Calculated properties

compound & symmetry & case & functional & remark & result & measured \\
\hline
rhombohedral ordered Sr0.5Ca0.5F2 & R-3m & ε_biax = -1.5% in the (0001) plane & DFT (PBE) & without LO-TO splitting & highest zone-center phonon 319 cm-1 & - \\
trigonal CGe2PbSi2 & P3m1 & at the lattice parameters of SnSi2CGe2 & DFT (PBE) & doubtful & density of states within about 0.2 eV of the Fermi level 0.279 states/eV per atom & - \\
monoclinic AlGa2InO6 & Cm & ε_biax = +0.5% in the (001) plane & mBJ & - & theoretical smallest direct gap 4.562 eV & - \\
hcp copper & P63/mmc & +3% strain along the [11-20] axis, no transverse cell relaxation & EAM (force field) & - & energy relative to the unstrained cell 6.125 meV/atom; uniaxial stress, positive in tension 5.278 GPa & - \\
trigonal CdHgSSe & P3m1 & ε_biax = +2% in the (0001) plane & LAK & - & theoretical smallest direct gap 0.331 eV & - \\
monoclinic Al2As3Ga2Sb & Pm & - & r2SCAN meta-GGA & without LO-TO splitting & highest zone-center phonon 368 cm-1 & - \\
orthorhombic InN4Sc2Y & Cmmm & - & PET-OMat-S (machine-learned potential) & - & shear modulus (Hill average) 107.9 GPa; Young's modulus (Hill average) 266.4 GPa & - \\
cubic In3La & Pm-3m & - & PET-OMAD-S (machine-learned potential) & - & shear modulus (Hill average) 27.27 GPa; Young's modulus (Hill average) 70.72 GPa; elastic constant C11 89.22 GPa; elastic constant C12 42.60 GPa; elastic constant C13 42.49 GPa; elastic constant C33 88.43 GPa & - \\
monoclinic HfO2 & P21/c & +2% uniaxial strain along [010] & DFT (PBE) & - & theoretical smallest direct gap 4.204 eV & unstrained HfO2 (monoclinic, P21/c): smallest direct gap 5.61 eV (powder, 300 K, diffuse reflectance) \\
WSSe & P-3m1 & - & MACE-MPA-0+D3(BJ) (machine-learned potential) & - & shear modulus (Hill average) 32.41 GPa; Young's modulus (Hill average) 83.17 GPa; elastic constant C11 218.2 GPa; elastic constant C12 36.19 GPa; elastic constant C13 14.91 GPa; elastic constant C33 79.38 GPa & - \\
tetragonal CoCu2 & I4/mmm & - & DFT (PBEsol) & - & theoretical band gap 0.0 eV & - \\
NiZnInSb & P3m1 & +1.5% biaxial strain in the (0001) plane & DFT (PBE) & - & density of states within about 0.2 eV of the Fermi level 0.400 states/eV per atom; mean Fermi velocity 7.582 10⁵ m/s; energy relative to the unstrained cell 3.972 meV/atom; mean in-plane stress, positive in tension 2.101 GPa & - \\